First-principles data

According to r²SCAN+rVV10, Ba2Mg2Sb3 in C2/m has a density of 4.80 g/cm3, an energy relative to the most stable decomposition products of 1 meV/atom and a cohesive energy per atom of 3.37 eV/atom.
Experiment gives CaO (Fm-3m) a band gap of 7.03 eV. At the G0W0 with the Bethe-Salpeter equation (from r²SCAN) level, rock-salt CaO in #225 (remark: estimated for the indirect exciton, with the direct one at 6.36 eV) shows a calculated optical band gap (G0W0-BSE) of 5.91 eV.
At the r²SCAN+rVV10 with the gap of HSE06, with independent particles level, Bi$_2$Sn$_2$S$_5$ in #164 shows a film extinction coefficient at 193 nm of 1.79 and a n$_{film}$(193 nm) of 0.88.
At the r²SCAN+rVV10 level, Ti$_3$SnO in #221 shows a density of 6.26 g/cm3, an energy relative to the most stable decomposition products of 92 meV/atom, a cohesive energy per atom of 5.51 eV/atom and a total density of states (TDOS) at E$_F$ of 0.74 per eV per atom.
At the r²SCAN with the coupling to phonons level, Mo$_3$B$_2$ in #127 shows a γ (r2SCAN, with SOC correction if any) of 9.01 mJ/(mol K²).
According to Boltzmann equation in r²SCAN, MgCd2Se3 in Imm2 has an off-diagonal fraction κ$_{OD}$/κ$_L$ at 300 K (BTE, r2SCAN) of 1.51 %, a lattice thermal conductivity anisotropy ratio κ$_{max}$/κ$_{min}$ at 300 K (BTE, r2SCAN) of 1.29, a lowest directional κ$_L$ at 300 K (r2SCAN, phonon BTE) of 4.74 W/(m·K), an average phonon linewidth-to-frequency ratio at 300 K from the Boltzmann transport equation with r2SCAN of 1.57 %, an average lattice thermal conductivity at 300 K from the Boltzmann transport equation with r2SCAN of 5.50 W/(m·K) and an average lattice thermal conductivity at 300 K for a grain size of 20 nm (r2SCAN) of 1.44 W/(m·K).
According to G₀W₀@r²SCAN, ordered HgSe$_{0.5}$S$_{0.5}$ in #115 has a G0W0 band narrowing at the Fermi level (r2SCAN starting point) of -14 %, a G0W0 occupied bandwidth (r2SCAN starting point) of 7.77 eV and a quasiparticle renormalization factor Z at E$_F$ from G₀W₀ on top of r²SCAN of 0.677.
According to GGA-PBEsol, LiY$_3$Te$_4$ (001) in #139 has a surface formation energy of 0.4 J/m^2.
At the r2SCAN meta-GGA level, Ta$_2$Be (211) in #140 shows a surface formation energy of 2.9 J/m^2.
At the HSE06 hybrid DFT level, Mg$_2$GaPN$_4$ in #31 shows a calculated minimum direct band gap of 4.09 eV.
At the r²SCAN, Reuss's bound at 300 K level, orthorhombic GdVO$_3$ shows a bulk modulus (Reuss bound) at 300 K calculated with r²SCAN of 183.0 GPa.
At the r2SCAN meta-GGA level, MnGe$_2$Te$_4$ in #166 shows a density of 6.01 g/cm3, an energy relative to the most stable decomposition products of 11 meV/atom, a cohesive energy per atom of 3.06 eV/atom and a total density of states (TDOS) at E$_F$ of 0.33 per eV per atom.
According to r²SCAN, from the optical spectrum, Zr$_5$Sb$_3$S in #193 has a plasma frequency of the conduction electrons of 2.83 eV.
At the G₀W₀@r²SCAN, with spin-orbit coupling where it matters, averaged at 300 K, over all directions level, pyrochlore La$_2$Hf$_2$O$_7$ in #227 shows an average hole effective mass (G0W0) of 2.00 m₀.
At the r2SCAN meta-GGA level, Ti$_3$GeO$_8$ in #121 shows a density of 4.97 g/cm3, an energy relative to the most stable decomposition products of 110 meV/atom and a cohesive energy per atom of 6.23 eV/atom.
According to r²SCAN+rVV10, chalcopyrite ZnSiP$_2$ has a lattice thermal conductivity along the most conductive direction at 300 K (BTE, r2SCAN) of 28.81 W/(m·K) and a gain in phonon thermal conductivity at 300 K on removing isotope scattering (r2SCAN with a dispersion correction) of 3.6 %.
In the lab, SiO2 (P41212) shows a highest zone-centre phonon of 1196 cm⁻¹ (powder, infrared spectroscopy). According to r²SCAN, harmonic, alpha-cristobalite SiO2 in P41212 has a r2SCAN wavenumber of the lowest Γ-point optical phonon (negative when imaginary) of 48 cm-1, a r2SCAN wavenumber of the highest optical mode at Γ excluding the non-analytical term of 1199 cm-1, a lowest cell-doubling phonon frequency (r2SCAN, negative if imaginary) of 40 cm-1, a r2SCAN imaginary soft-mode frequency (most negative value, 0 if none) of 0 cm-1, a highest frequency in the r²SCAN phonon dispersion of 1247 cm-1 and a mode-averaged phonon frequency ω$_{avg}$ from the r2SCAN meta-GGA of 566 cm-1.
At the r²SCAN+rVV10 level, Ba$_2$BiSb$_2$ in #71 shows a magnetic moment of 0.0 μB per atom.
According to r2SCAN meta-GGA, RbY(SeO$_3$)$_2$ in #62 has a density of 4.04 g/cm3, an energy relative to the most stable decomposition products of -35 meV/atom and a cohesive energy per atom of 4.63 eV/atom.
According to r²SCAN+rVV10, Hg$_2$CdTe$_2$S in #119 has a magnetic moment of 0.0 μB per atom.
According to r2SCAN meta-GGA, HoTaO4 in C2/c has a formation energy of -3.6 eV/atom.
At the r2SCAN meta-GGA level, Sc$_6$MnBi$_2$ (11$\bar{2}$1) in #189 shows a surface formation energy of 1.1 J/m^2.
At the HSE06 with spin-orbit coupling where it matters, averaged at 300 K, over all directions level, SrNb$_2$O$_4$ in #57 shows an average hole effective mass (HSE06) of 0.66 m₀.
According to DD-r²SCANH with spin-orbit coupling, BaGa$_2$SiS$_6$ in #1 has a DD-r2SCANH minimum direct gap minus fundamental gap of 0.13 eV.
At the r²SCAN+rVV10 level, Y$_2$Ga (001) in #62 shows a workfunction of 3.2 eV.
At the phonons alone in r²SCAN, at 300 K level, Nb$_3$W in #225 shows a r2SCAN electron mean free path at 300 K of 5.0 nm.
According to r2SCAN meta-GGA, Cu2ZnGeTe4 in I-42m has a spin polarization of the current (negative for minority spin) of 0.00 %, a smallest principal plasma frequency of 0.49 eV, a max. eigenvalue of the ω$_p$ tensor of 0.54 eV, an electron mean free path–resistivity product λρ_0 of 551.6 10⁻¹⁶ Ω m², a ρλ figure of merit along the optimum axis of 536.6 10⁻¹⁶ Ω m² and a worst-axis ρλ product of 584.4 10⁻¹⁶ Ω m².
At the r2SCAN meta-GGA level, Y$_5$Sc$_4$GaGe$_3$ in #8 shows a density of 4.81 g/cm3, an energy relative to the most stable decomposition products of 60 meV/atom, a cohesive energy per atom of 4.60 eV/atom and a total density of states (TDOS) at E$_F$ of 0.54 per eV per atom.
According to r²SCAN+U, LiCrPO4 in P21/m has a largest site-resolved magnetic moment of 3.11 Bohr magnetons, a magnetisation μ$_{0M}$ of 0.00 T and a magnetic energy difference ΔE = E$_{other}$ − E$_{FM}$ (lowest-energy other order) of -57 meV per magnetic atom.
At the r2SCAN meta-GGA level, Ruddlesden-Popper Ca$_3$Ti$_2$O$_7$ shows a r2SCAN phonon thermal conductivity κ$_{ph}$ in the direction of best heat conduction at 300 K of 3.63 W/(m·K).
According to r2SCAN meta-GGA, SrGa$_2$ in #191 has a phonon-limited electrical resistivity at 300 K in the lowest-resistivity direction of 22.16 μΩ cm.
According to r2SCAN meta-GGA, TiMn$_2$Ga$_5$ in #139 has a formation energy of -0.3 eV/atom.